DFT results

zinc-blende boron phosphide [F-43m], uniaxial strain ∥ [001]: -2.4%, transverse dimensions constant by PET-MAD-S 1.6 (machine-learned potential) (remark: without LO-TO splitting) -> highest-frequency Γ mode without LO–TO splitting 827 cm^-1; vs experiment: unstrained BP (zinc blende, F-43m): highest zone-centre phonon 794 cm⁻¹ (300 K, Raman scattering)
Pt6Al2B [Fm-3m] by PBEsol (remark: without LO-TO splitting) -> highest-frequency Γ mode without LO–TO splitting 666 cm^-1
SrCr2C2 [I4/mmm], -0.5% biaxial strain in the (001) plane by HSE06 (remark: without LO-TO splitting) -> highest-frequency Γ mode without LO–TO splitting 583 cm^-1
LaCu2BiO2Se2 [P4mm] by PBEsol (remark: without LO-TO splitting) -> highest-frequency Γ mode without LO–TO splitting 423 cm^-1
Pb2TeSe4S2 [C2] by r2SCAN+rVV10 (remark: without LO-TO splitting) -> highest-frequency Γ mode without LO–TO splitting 274 cm^-1
V2In [I4/mmm] by PBEsol (remark: without LO-TO splitting) -> highest-frequency Γ mode without LO–TO splitting 298 cm^-1
Pb2TiSnO6 [P4mm] by PBEsol (remark: without LO-TO splitting) -> highest-frequency Γ mode without LO–TO splitting 731 cm^-1
Zn2Hg2SSeTe2 [Cmm2] by PBEsol (remark: without LO-TO splitting) -> highest-frequency Γ mode without LO–TO splitting 257 cm^-1
AgAuSn8 [C222] by r2SCAN (remark: without LO-TO splitting) -> highest-frequency Γ mode without LO–TO splitting 135 cm^-1
In5GaP5Sb [Pmm2] by PBEsol (remark: without LO-TO splitting) -> highest-frequency Γ mode without LO–TO splitting 327 cm^-1
Ti4CuInC2 [P-6m2] by PBEsol (remark: without LO-TO splitting) -> highest-frequency Γ mode without LO–TO splitting 639 cm^-1
SnAu2Sb [Pm] by SevenNet-0 (machine-learned potential) (remark: without LO-TO splitting) -> highest-frequency Γ mode without LO–TO splitting 104 cm^-1
V5Mo3 [P4/mmm] by HSE06 (remark: without LO-TO splitting) -> highest-frequency Γ mode without LO–TO splitting 318 cm^-1
In3AsSb2 [Pmm2] by r2SCAN (remark: without LO-TO splitting) -> highest-frequency Γ mode without LO–TO splitting 208 cm^-1
Ga3Al3B2P8 [R3m] by PET-MAD-S 1.6 (machine-learned potential) (remark: without LO-TO splitting) -> highest-frequency Γ mode without LO–TO splitting 750 cm^-1
IrPdCuGa [F-43m], biaxially strained by +2% in the (001) plane, cell otherwise fixed by SOGGA (remark: without LO-TO splitting) -> highest-frequency Γ mode without LO–TO splitting 205 cm^-1
Hf2ZrTa3Cr6 [Cmmm] by r2SCAN (remark: without LO-TO splitting) -> highest-frequency Γ mode without LO–TO splitting 248 cm^-1
3R-niobium diselenide, biaxial ε_∥ = -0.5%, (0001) plane by GFN1-xTB (tight binding) (remark: doubtful: it relaxed to a cell whose proportions differ from the given one's by over 8%; without LO-TO splitting) -> highest-frequency Γ mode without LO–TO splitting 269 cm^-1
K3WO3F3 [R3] by PBEsol (remark: without LO-TO splitting) -> highest-frequency Γ mode without LO–TO splitting 902 cm^-1
TaGe [I41md] by r2SCAN (remark: without LO-TO splitting) -> highest-frequency Γ mode without LO–TO splitting 256 cm^-1
Nb3VZn2C2 [P3m1] by PBEsol (remark: without LO-TO splitting) -> highest-frequency Γ mode without LO–TO splitting 687 cm^-1
NaCeOsH6 [F-43m], at a pressure of 8 GPa by r2SCAN (remark: without LO-TO splitting) -> highest-frequency Γ mode without LO–TO splitting 1981 cm^-1
Hg3Se2Te [C2] by PET-OMat-S+D3(BJ) (machine-learned potential) (remark: without LO-TO splitting) -> highest-frequency Γ mode without LO–TO splitting 209 cm^-1
In2S2BrI [Cm] by PET-OMat-S+D3(BJ) (machine-learned potential) (remark: without LO-TO splitting) -> highest-frequency Γ mode without LO–TO splitting 301 cm^-1